We ran PBE0 on Sn$_2$LaNaO$_6$ in #123 (at a pressure of 9 GPa) and found that its calculated minimum direct energy gap is 5.077 eV.
When FeCo$_3$ in #221 is calculated with GGA-PBE, the electronic DOS in a window of about ±0.2 eV centered on the Fermi energy is 1.037 states/eV per atom, the average v$_F$ is 3.348 10⁵ m/s, the spin polarization near the Fermi level is -65.70 % and the largest local magnetic moment (spin contribution) is 2.605 μ_B.
When SbI3 in P63 (-3.6% uniaxial strain along [11-20], other dimensions held) is calculated with r²SCAN+D3(BJ), the reciprocal of the direction-averaged inverse hole effective mass is 2.929 m₀, the strain energy is 3.545 meV/atom and the stress along the uniaxial loading direction (positive for tension) is -0.757 GPa.
Experiment gives unstrained Bi2O3 (P21/c) a density of 9.33 g/cm³ (296.45 K). When bismuth trioxide in #43 (+2% (010) biaxial strain) is calculated with GGA-PBEsol, the lattice constant a is 11.08 Å, the lattice parameter b is 16.71 Å, the c-axis length is 3.624 Å, the crystal density is 9.224 g/cm³, the average nearest-neighbor distance is 2.203 Å and the min. O–1NN distance is 2.199 Å.
When ZrPtS4 in P2/m (-1.2% uniaxial strain along [010]) is calculated with HSE06@PBE, the calculated minimum direct energy gap is 1.718 eV.
We ran GGA-PBE on CuCoTa in #63 and found that its calculated band-gap energy is 0.00 eV.
We ran RPBE on YInGa4Al2N8 in Cm (remark: doubtful: it includes the strain energy of another functional's geometry) and found that its formation energy is -0.66 eV atom⁻¹.
As measured, unstrained MgSiO3 (enstatite, Pbca) has a band gap of 8.8 eV (300 K, normal-incidence specular reflectance). When LiNbO3-type magnesium metasilicate (+3% [0001] uniaxial strain) is calculated with HSE06@PBE, the calculated minimum direct energy gap is 6.588 eV.
When SbBP$_2$ in #164 is calculated with rev-vdW-DF2 (remark: without LO-TO splitting), the highest-frequency Γ mode without LO–TO splitting is 784 1/cm.
We ran GGA-PBE on ordered Ga$_{0.75}$Al$_{0.25}$N in #8 (biaxially strained by +2% in the (001) plane, cell otherwise fixed) and found that its average nearest-neighbor distance is 1.959 Å, its min. Al–1NN distance is 1.924 Å and its maximum distance from Al to its first-shell neighbors is 1.950 Å.
When unstrained NaCrS2 (R-3m) is measured, a = 3.556, c = 19.365 Å (4 K, diffraction). When unstrained NaCrS2 (caswellsilverite, R-3m) is measured, the density is 3.3 g/cm³ (calculated from cell, X-ray). When O3-type sodium chromium disulfide in #166 (-1% (0001) biaxial strain) is calculated with GGA-PBEsol, the lattice constant a is 3.501 Å, the c-axis length is 19.39 Å, the crystal density is 3.366 g/cm³, the average nearest-neighbor distance is 2.496 Å, the min. Cr–1NN distance is 2.391 Å and the maximum distance from Cr to its first-shell neighbors is 2.391 Å.
When a 2D slab of HfSeTe is calculated with GGA-PBE (remark: doubtful: the k-mesh, or the interpolation on it, may be too coarse), the softest optical mode frequency at q = 0 (negative if unstable) is -83.11 1/cm.
When Cu$_3$TeS$_3$Cl in #160 is calculated with DFT-LDA, the reciprocal of the direction-averaged inverse hole effective mass is 0.862 m₀.
We ran GGA-PBEsol on ordered Hf$_{0.5}$Zr$_{0.5}$Se$_2$ in #166 (+0.5% (0001) biaxial strain) and found that its electronic DOS g(E$_F$) is 0.312 states/eV per atom, its strain energy is 0.726 meV/atom and its direction-averaged in-plane stress σ$_{ip}$ (positive for tension) is 1.179 GPa.
We ran r²SCAN on Ga4P3As in Amm2 and found that its ε(0) is 11.8.
We ran optB88-vdW on ScBN$_2$ in #35 and found that its cell volume per atom is 13.3 Å³ per atom.